[PBEsol] Ir29PtAl6 (Cmmm): density of states within about 0.4 eV of the Fermi level = 0.854 states/eV per atom
[PBEsol] Sr2FeNiO6 (Fm-3m), Mn substituting for Fe, 1 in 4 (remark: doubtful): substitution energy = -1.0 eV
[r²SCAN+D3(BJ)] KNa2Ag3P2 (R-3m), neutral hydrogen at an interstitial site (H_{i}), 32-atom cell, from the pure elements (remark: doubtful: it includes the strain energy of another functional's geometry): formation energy = 1.0 eV
[HSE06] CoC4N2H4Cl2, phosphorus substituting for carbon (PC) in a sheet, 1 in 8 (remark: doubtful: the run may have ended in a false, metastable or unconverged electronic or spin state): electron affinity = 4.3 eV
[WC] Ga5AlP4As2 (Pm), antimony substituting for phosphorus (SbP) (site 1 of 4), 1 in 8: calculated widest gap near the Fermi level = 0.872 eV, calculated gap between filled and empty levels = 0.872 eV
[SevenNet-l3i5 (machine-learned potential)] TiNi2Ga (P4/mmm), neutral gallium-on-nickel antisite (GaNi), 32-atom cell, from the pure elements: formation energy = 0.6 eV
[SevenNet-l3i5 (machine-learned potential)] CrNi14Cu (P4/mmm), neutral Cr-on-Ni antisite (site 1 of 5), 32-atom cell, from the pure elements: formation energy = -0.6 eV
[HSE06] Sc2Mn3ZnCd3 (Cm): formation energy = 0.6 eV per atom
[sX-LDA] RbSrCl2Br (P4/mbm): electron effective mass = 0.40 electron masses
[PBEsol] Ba3ZnN2O (P4/mmm), selenium substituting for nitrogen (SeN), 1 in 8: calculated widest gap near the Fermi level = 0.327 eV, calculated gap between filled and empty levels = 0.000 eV
[PBEsol] Ag2Cu3 (I4/mmm), (101) face, 8.2 Å film: density of states within about 0.2 eV of the Fermi level = 0.349 states/eV per atom
[PBEsol] ScZrInGa (P4mm), (110) surface, 6.5 Å film: calculated band gap = 0.0 eV
[r²SCAN+D3(BJ)] trigonal Bi3Te2S (P-3m1), Al incorporated on the Bi sublattice (next to 3 S), 1/18 substitution: calculated gap between filled and empty levels = 0.020 eV
[EAM (force field)] AuCu (Pm-3m), (110) surface, 4.3 Å film: surface energy = 1.4 J/m²
[HISS] Nb5In2 (C2/m), (100) face, 9.9 Å film: calculated band gap = 0.0 eV
[r²SCAN+SOC] TiTaMoIr (F-43m), (110) surface, 6.6 Å film: work function = 4.6 eV
[r²SCAN] RbAg3Se2 (C2/m): volume = 25 Å³ per atom; vs measured: volume 24.75 Å³/atom (diffraction)
[r²SCAN] Sc2Zr3N4 (P-3m1), (10-10) face, 11.1 Å film: density of states within about 0.2 eV of the Fermi level = 0.445 states/eV per atom
[LDA] ordered Zr0.8Ti0.2Zn (P4/mmm), (110) face, 6.9 Å film (remark: doubtful: it includes the strain energy of another functional's geometry): surface energy = 2.0 J/m²
[HSE06] Lu2TiO5 (Cmcm): calculated band gap = 4.9 eV
[DD-r²SCANH] Sr2MgBi2 (Cmc21): calculated band gap = 1.2 eV
[vdW-DF-C09] Co3Ni5Cu2 (P3m1): density of states within about 0.4 eV of the Fermi level = 1.102 states/eV per atom, spin polarisation near the Fermi level = -64.05 %, largest spin moment on one atom = 1.625 μB
[LDA] SrMgPdSi2 (I-4m2), Pt substituting for Pd, 1 in 5 (remark: doubtful: it includes the strain energy of another functional's geometry): substitution energy = -0.4 eV
[r²SCAN] CaPdZnGa (R3m), (11-20) surface, 4.3 Å film: surface energy = 1.0 J/m²